{"compound": "Pb3ZrTi2O9", "space_group": "Pmm2", "system": "+1% biaxial strain in the (001) plane", "method": "DFT-PBEsol", "remark": "doubtful", "direction-averaged hole mass mh (harmonic mean) [m_0]": 0.517}
{"compound": "rutile TiO2", "system": "+4.5% [110] uniaxial strain", "method": "DFT-PBEsol", "remark": "without LO-TO splitting", "ω_max(Γ) [cm^-1]": 762, "expt.": "unstrained TiO2 (rutile, P42/mnm): highest zone-centre phonon 826 cm⁻¹ (Raman)"}
{"compound": "monoclinic Bi4PO4Br", "space_group": "C2/m, #12", "method": "PBE+D3", "calculated E_gap [eV]": 0.26}
{"compound": "trigonal Sr2ZrHfS6", "space_group": "P-3m1, #164", "system": "cell parameters taken from Sr2ZrTiS6", "method": "DFT-PBE", "mean nearest-neighbour (NN) spacing [angstrom]": 2.677, "⟨dNN⟩ (Hf site, 6-fold coordination) [angstrom]": 2.523}
{"compound": "MgCdZn2O4", "space_group": "P3m1", "system": "-0.5% biaxial strain in the (0001) plane", "method": "HSE06@PBE", "calculated minimum direct band gap [eV]": 1.828}
{"compound": "perovskite MgGeO3", "method": "rigid-ion Morse (force field)", "lowest optical phonon frequency at Γ (imaginary shown as negative) [cm^-1]": 129.8}
{"compound": "LaH3", "space_group": "Fm-3m", "system": "+1% uniaxial strain along [110], other dimensions held", "method": "DFT-PBE", "E(ε) − E(0) [meV/atom]": 0.519, "longitudinal stress in uniaxial tension (+) or compression (−) [GPa]": 1.548}
{"compound": "zinc-blende AgCl", "method": "GW (G₀W₀@LDA)", "calculated E_gap [eV]": 2.69, "expt.": "AgCl (Fm-3m): band gap 3.2 eV (298 K)"}
{"compound": "monoclinic BaS2", "space_group": "C2/c, #15", "method": "DFT-PBE", "CBM effective mass [m_0]": 0.44}
{"compound": "CuBr-V", "system": "under 2 GPa pressure", "method": "DFT-HSE06", "calculated minimum direct band gap [eV]": 1.815, "expt.": "CuBr (cubic, F-43m) at ambient pressure: band gap 2.94 eV (293 K)"}
{"compound": "LiAg3", "space_group": "P63/mmc", "method": "optB86b-vdW", "remark": "doubtful", "DOS within ~0.2 eV of EF [states/eV per atom]": 0.306}
{"compound": "smithsonite (ZnCO3)", "space_group": "R-3c", "system": "-1.2% uniaxial strain along [0001]", "method": "DFT-PBEsol", "remark": "without LO-TO splitting", "ω_max(Γ) [cm^-1]": 1407, "expt.": "unstrained ZnCO3 (R-3c): highest zone-centre phonon 1408 cm⁻¹ (powder, Raman)"}